Simulation summary

formula  symmetry  functional  remark  result  measured
silver gallium oxide  P3m1  LDA  -  energy of formation -1.19 eV/atom  -
Si2TeS3  C2  LDA  doubtful: it includes the strain energy of another functional's geometry  energy of formation -0.50 eV/atom  -
Au$_{3}$CuSb$_{4}$  P2/m  r2SCAN+rVV10  -  density of states within about 0.4 eV of the Fermi level 0.411 states/eV per atom  -
Ni  Fm-3m  MEAM (force field)  -  volume 10.9 Å³/atom  volume = 10.94 Å³/atom (293 K, diffraction)